Computed values

In1 Si1 Te3 in C2/m, monoclinic by r2SCAN+rVV10 -> calculated lowest direct bandgap 0.85 eV, calculated band gap including spin-orbit coupling 0.63 eV
Ba2Bi2O2Te3 in C2/m by r2SCAN+rVV10 -> calculated lowest direct bandgap 1.54 eV, calculated band gap including spin-orbit coupling 0.83 eV
Co2 O14 P4 Si1 in C2/c, monoclinic by r2SCAN+U -> calculated lowest direct bandgap 3.75 eV
AgCr3O8 in C2/m by r2SCAN+U -> calculated lowest direct bandgap 1.40 eV
Bi1 S6 Sc3 in P21/m, monoclinic by r2SCAN meta-GGA -> calculated lowest direct bandgap 1.86 eV, calculated band gap including spin-orbit coupling 1.56 eV
ordered Mg0.5Zn0.5F2 in Pnc2, orthorhombic by r2SCAN meta-GGA -> calculated lowest direct bandgap 5.53 eV
Na1 P1 in P212121, orthorhombic by r2SCAN meta-GGA -> calculated lowest direct bandgap 1.23 eV
SrGd2Al2O7 in I4/mmm by r2SCAN meta-GGA -> calculated lowest direct bandgap 3.99 eV
MgCdS2 in R3m by r2SCAN meta-GGA -> calculated lowest direct bandgap 2.42 eV
Ba1 Nd2 O4 in Pnma, orthorhombic by r2SCAN meta-GGA (remark: 4f levels left out) -> calculated lowest direct bandgap 3.59 eV
P3 Pr1 Zn3 in P63/mmc, hexagonal by r2SCAN meta-GGA (remark: 4f levels left out) -> calculated lowest direct bandgap 1.19 eV
Ag1 Mn1 S4 Sn1 in Imma, orthorhombic by r2SCAN meta-GGA -> calculated lowest direct bandgap 0.29 eV, calculated band gap including spin-orbit coupling 0.19 eV
chalcopyrite BeSnP2 by r2SCAN meta-GGA -> calculated lowest direct bandgap 1.38 eV, calculated band gap including spin-orbit coupling 1.18 eV
Al1 Cr3 S8 Zn2 in R-3m, rhombohedral by r2SCAN meta-GGA -> calculated lowest direct bandgap 1.80 eV
Na1 O6 Sb1 Sr3 in R-3c, rhombohedral by r2SCAN meta-GGA -> calculated lowest direct bandgap 4.02 eV, calculated band gap including spin-orbit coupling 3.81 eV
Li3 O4 Ru1 in P2/c, monoclinic by r2SCAN meta-GGA -> calculated lowest direct bandgap 1.51 eV
Ca2ScNbO6 in P21/c by r2SCAN meta-GGA -> calculated lowest direct bandgap 3.84 eV
In4 O12 Sn3 in P-1, triclinic by r2SCAN meta-GGA -> calculated lowest direct bandgap 1.82 eV, calculated band gap including spin-orbit coupling 1.80 eV [measured: In4 O12 Sn3 (R-3): optical gap 3.5 eV (rough estimate from transmission spectrum, degenerate n-type sputtered film, optical transmission); In4 O12 Sn3 (alloy, R-3): optical gap 3.8 eV (film, UV absorption edge)]
Co1 O14 S2 Sm2 Te2 in P-1, triclinic by r2SCAN+U (remark: 4f levels left out) -> calculated lowest direct bandgap 3.72 eV, calculated band gap including spin-orbit coupling 3.62 eV
Ag2 Ge1 K2 S4 in Fddd, orthorhombic by r2SCAN meta-GGA -> calculated lowest direct bandgap 2.14 eV
alpha-quartz BeF2 by r2SCAN meta-GGA -> calculated lowest direct bandgap 9.56 eV
Cl1 Dy1 O3 Se1 in Pnma, orthorhombic by r2SCAN meta-GGA (remark: 4f levels left out) -> calculated lowest direct bandgap 5.08 eV
Ba5 N6 Ti2 in P-1, triclinic by r2SCAN meta-GGA -> calculated lowest direct bandgap 1.89 eV
Ca4GdO(BO3)3 in Cm by r2SCAN meta-GGA -> calculated lowest direct bandgap 4.95 eV